Simulation summary

trigonal ordered ZnS0.75Te0.25 in #156
functional: B3PW91
calculated energy gap: 1.56 eV

tetragonal K2SCl4IBr in #79
functional: PBEsol
calculated energy gap: 1.51 eV

tetragonal TiTa2W in #123, lattice parameters set to TiTa2Cr values
functional: HSE06
calculated energy gap: 0.00 eV

D03-ordered triiron aluminide, +3.6% (111) biaxial strain, out-of-plane dimension fixed
functional: HSE06
calculated energy gap: 0.00 eV
experiment: unstrained Fe3Al (Fm-3m): band gap = 0 eV (metallic, no gap)

La5YIn2N2 in I4/mmm
functional: HISS
calculated energy gap: 0.00 eV

tetragonal BaFe2Si2N in #139
functional: HSE06
calculated energy gap: 0.00 eV

Pd3Si in Pm-3m
functional: OFR2
calculated energy gap: 0.00 eV

orthorhombic ordered Sc0.25In0.5Al0.25N in #65
functional: DD-RSH-CAM
calculated energy gap: 2.09 eV

tetragonal ordered CsCaAs0.5P0.5 in #99
functional: HSE06
calculated energy gap: 2.31 eV

tetragonal CuAl3P2S2 in #115
functional: HSE12
calculated energy gap: 2.58 eV

cubic calcium indate in #227
functional: HSE06
calculated energy gap: 3.56 eV
experiment: CaIn2O4 (orthorhombic, Pnma): band gap = 3.88 eV (powder, diffuse reflectance)

trigonal RbPtO6Cl in #149, under uniaxial strain of +0.5% in the [0001] direction
functional: r2SCAN0+SOC
calculated energy gap: 4.38 eV

tetragonal Li7O2Cl3 in #139
functional: HSE06
calculated energy gap: 6.55 eV

Na2Au2Se3S in Amm2
functional: HSE06
calculated energy gap: 1.39 eV

orthorhombic ordered YNi2SiAs0.5P0.5 in #38
functional: HSE06
calculated energy gap: 0.00 eV

rhombohedral GaCuOS in #166, lattice parameters set to ScCuOS values
functional: r²SCAN
calculated energy gap: 0.00 eV